Simulation summary

SrRhAg2F8 (I-4m2), at 8 GPa / DFT (PBEsol) / atomic volume 12.5 Å3/atom
C11H6ClO3P (P-1) / r2SCAN+D3(BJ) / atomic volume 11.1 Å3/atom; vs observed: volume = 11.48 Å³/atom (143 K, diffraction)
Bi<sub>2</sub>O<sub>2</sub>Te (I4/mmm, #139), +1% uniaxial strain along [110] / r2SCAN meta-GGA / atomic volume 20.5 Å3/atom
AuCuPdSn (Ama2, #40) / r2SCAN meta-GGA / atomic volume 16.4 Å3/atom
RuFeP<sub>4</sub> (P2/m, #10), +1% biaxial strain in the (001) plane / MACE-MPA-0 (machine-learned potential) / atomic volume 13.9 Å3/atom
Co<sub>3</sub>RuNi<sub>4</sub>Si<sub>4</sub> (P-1, #2), +1% biaxial strain in the (100) plane / DFT (PBEsol) / atomic volume 10.9 Å3/atom
Ta<sub>2</sub>Mo<sub>5</sub>Co (Pmmm, #47) / EAM (force field) / atomic volume 15.7 Å3/atom
In<sub>2</sub>Al<sub>4</sub>PSb<sub>5</sub> (Cm, #8), -3.6% biaxial strain in the (001) plane / DFT (PBEsol) / atomic volume 27.9 Å3/atom
ordered Sn<sub>0.25</sub>Ge<sub>0.75</sub>O (R-3m, #166) / DFT (PBEsol) / atomic volume 14.5 Å3/atom
NaCl-type ScP / HSE06 hybrid DFT / atomic volume 18.7 Å3/atom; vs observed: volume = 18.74 Å³/atom (diffraction)
Ta<sub>3</sub>TiRh<sub>4</sub>Cu<sub>16</sub> (P-43m, #215), at 4 GPa / r2SCAN meta-GGA / atomic volume 12.4 Å3/atom
Co<sub>4</sub>InSn<sub>2</sub>Sb (I4/mmm, #139) / GAM / atomic volume 17.4 Å3/atom
ordered SnS<sub>0.2</sub>Se<sub>0.6</sub>Te<sub>0.2</sub> (R3m, #160), at 2 GPa / DFT (PBEsol) / atomic volume 25.7 Å3/atom
SrHg<sub>2</sub>Ga<sub>2</sub> (P4/nmm, #129), -2% biaxial strain in the (110) plane / r2SCAN meta-GGA / atomic volume 23.3 Å3/atom
Ti<sub>6</sub>C<sub>5</sub>Se (C2/m, #12) / SevenNet-0 (machine-learned potential) / atomic volume 11.2 Å3/atom
ZnGeAs<sub>2</sub> (Pmm2, #25) / PET-OMAD-S (machine-learned potential) / atomic volume 22.5 Å3/atom; vs observed: ZnGeAs2 (I-42d): volume = 22.40 Å³/atom (diffraction)
Mg<sub>2</sub>FeIr<sub>4</sub>Ge<sub>3</sub> (P-4m2, #115) / r2SCAN meta-GGA / atomic volume 16.8 Å3/atom
InGaS3 (Cmc21) / PET-OMAD-S+D3(BJ) (machine-learned potential) / atomic volume 21.1 Å3/atom
ordered Sc<sub>4</sub>FeIn<sub>0.5</sub>Ga<sub>2.5</sub> (I4/mmm, #139) / r2SCAN+rVV10 / atomic volume 17.9 Å3/atom
ordered Pt<sub>2</sub>AgIn<sub>0.5</sub>Ga<sub>0.5</sub> (P4/mmm, #123), -2% biaxial strain in the (001) plane / DFT (PBEsol) / atomic volume 15.6 Å3/atom
ordered MgZnZr<sub>0.5</sub>Ti<sub>0.5</sub>Ir (P-4m2, #115) / r2SCAN meta-GGA / atomic volume 16.0 Å3/atom
GaAl3N4 (R3m) / PET-OMat-S (machine-learned potential) / atomic volume 10.9 Å3/atom
C<sub>26</sub>H<sub>12</sub>Br<sub>4</sub>GaS<sub>14</sub> (P2<sub>1</sub>/m, #11), -0.8% biaxial strain in the (001) plane / HSE06+D3(BJ) / atomic volume 15.4 Å3/atom; vs observed: unstrained C26H12Br4GaS14 (P21/m): volume = 16.26 Å³/atom (298 K, diffraction)
MgHg<sub>5</sub>SeTe<sub>5</sub> (P3m1, #156), -0.75% uniaxial strain along [1-100] / r2SCAN meta-GGA / atomic volume 34.0 Å3/atom
La<sub>3</sub>Ni<sub>2</sub>N<sub>3</sub>P<sub>2</sub> (I4/mmm, #139) / MACE-MPA-0 (machine-learned potential) / atomic volume 15.6 Å3/atom
ordered Ba<sub>0.5</sub>Sr<sub>0.5</sub>HfO<sub>3</sub> (Fm-3m, #225) / DFT-LDA / atomic volume 13.7 Å3/atom
TiNbCu<sub>8</sub> (P4/m, #83) / DFT (PBEsol) / atomic volume 12.4 Å3/atom
Mo<sub>4</sub>CoRh (F-43m, #216) / MS-B86bl / atomic volume 15.5 Å3/atom
MnCo<sub>4</sub>Ni (P2/m, #10) / r2SCAN meta-GGA / atomic volume 11.3 Å3/atom
Rh2CoPtAl4 (R-3m), +1% biaxial strain in the (0001) plane / DFT (PBEsol) / atomic volume 13.2 Å3/atom
MgZn<sub>2</sub>SeTe<sub>2</sub> (Immm, #71) / r2SCAN meta-GGA / atomic volume 22.8 Å3/atom
CsCdSb (P63mc) / PBEsol+D3(BJ) / atomic volume 40.9 Å3/atom